{"compound": "trigonal Cd3SeTe2", "space_group": "P3m1", "system": "under uniaxial strain of -3.6% in the [0001] direction", "method": "bond-order (force field)", "remark": "without LO-TO splitting", "highest zone-center phonon frequency [cm⁻¹]": 214}
{"compound": "Hf2Zr3C5", "space_group": "R-3m", "method": "PBEsol", "lattice constant a [Å]": 3.285, "lattice constant c [Å]": 40.22, "density [g/cm³]": 9.155, "mean distance to the nearest neighbour [Å]": 2.318, "shortest distance from C to its first shell of neighbours [Å]": 2.309, "longest distance from C to its first shell of neighbours [Å]": 2.333}
{"compound": "orthorhombic AlGa2N3", "space_group": "Cmc21", "system": "under uniaxial strain of +2.4% in the [010] direction", "method": "WC", "energy relative to the unstrained cell [meV/atom]": 5.742, "uniaxial stress, positive in tension [GPa]": 6.920}
{"compound": "tetragonal CNbSiW", "space_group": "P4/mmm", "method": "PBEsol", "density of states within about 0.2 eV of the Fermi level [states/eV per atom]": 0.601, "mean Fermi velocity [10⁵ m/s]": 5.367}
{"compound": "trigonal CdTe4Zn3", "space_group": "P3m1", "system": "+1.2% (0001) biaxial strain", "method": "PBE0@PBE", "calculated band gap [eV]": 2.49}
{"compound": "hexagonal O2Si", "space_group": "P6522", "system": "under uniaxial strain of +1.5% in the [0001] direction", "method": "r²SCAN", "remark": "without LO-TO splitting", "highest zone-center phonon frequency [cm⁻¹]": 1258, "measured": "unstrained O2Si (P42/mnm): highest zone-centre phonon = 966.2 cm⁻¹ (Raman)"}
{"compound": "rocksalt GaP", "method": "PW91", "density of states within about 0.2 eV of the Fermi level [states/eV per atom]": 0.564, "mean Fermi velocity [10⁵ m/s]": 8.045, "energy relative to the wurtzite structure [meV/atom]": 377.5}
{"compound": "tetragonal Mg2NaO10Ta3", "space_group": "P4/mmm", "method": "PBE", "volume [Å³ per atom]": 14.2}
{"compound": "HgTe", "space_group": "P3221", "method": "PBE+D3", "lowest optical phonon at the zone centre (negative if imaginary) [cm⁻¹]": 25.46}
{"compound": "tetragonal FScSr2Te3", "space_group": "I4mm", "system": "at 3 GPa", "method": "PBE", "lattice constant a [Å]": 5.507, "lattice constant c [Å]": 14.46, "density [g/cm³]": 4.712, "mean distance to the nearest neighbour [Å]": 2.564}
{"compound": "ZrNbCN", "space_group": "R3m", "method": "PET-OMat-S (machine-learned potential)", "volume [Å³ per atom]": 11.9}
{"compound": "GaTe", "system": "2D sheet, -1.2% in-plane biaxial strain", "method": "LDA", "electron affinity [eV]": 3.93}